Calculated properties

Crystal  Space group  System  Functional  Calculated band gap [eV]  experimental value
triclinic C<sub>16</sub>H<sub>16</sub>N<sub>2</sub>Se<sub>4</sub>  P-1, triclinic  -  HISS  2.24  -
cubic MnAuCoGe  F-43m, cubic  same cell size and shape as MnRhCoGe  PBEsol  0.00  -
AsOF  P21  -  HSE06+D3(BJ)  4.85  -
C18H12N4  P-1  at 2 GPa  SCC-DFTB+LJ (tight binding)  1.92  -
tetragonal NbMoPt<sub>6</sub>  P4/mmm, tetragonal  -0.5% isotropic strain within the (001) plane  PBEsol+DMFT  0.00  -
monoclinic InAl<sub>2</sub>B<sub>2</sub>As<sub>5</sub>  C2, monoclinic  ordering with Cm symmetry, 53% of pairs unlike  MN15  2.22  -
anticotunnite lithium oxide  -  [001] axis strained uniaxially by +1.5%  r²SCAN-L  6.15  unstrained Li2O (Fm-3m): band gap 8.0 eV
XeC2O4F2  C2/m  at 1.5 GPa  rVV10  2.96  -
CO2  P42/mnm  at 2 GPa  DD-r²SCANH  11.63  -
IrCoRhAl4  Amm2  -2% biaxial strain in the (001) plane  PBEsol  0.00  -
Cd2Zn2Hg2S3Se3  P1  P1 order with 50% unlike pairs  HSE06  1.17  -
Ag₃RuF₇  Cm  -  HSE06  1.96  -